BiSnF5 [Pc] by r2SCAN+rVV10 → volume 15 Å³/atom
NaBiO2 [Fdd2] by optB86b-vdW → volume 15 Å³/atom; vs experimental value: NaBiO2 (C2/c): volume 15.60 Å³/atom (diffraction)
BaTiO [P4/nmm] by r2SCAN → volume 21 Å³/atom
NbVCo [Imma, orthorhombic] by r2SCAN → volume 14 Å³/atom
BaZnO [P4/nmm, tetragonal] by r2SCAN → volume 20 Å³/atom
InMoO [P-1, triclinic] by r2SCAN → volume 17 Å³/atom
LuAl3O6 [P63/m] by r2SCAN → volume 10 Å³/atom
FeBe3H4 [P-43m, cubic] by PBEsol → volume 9 Å³/atom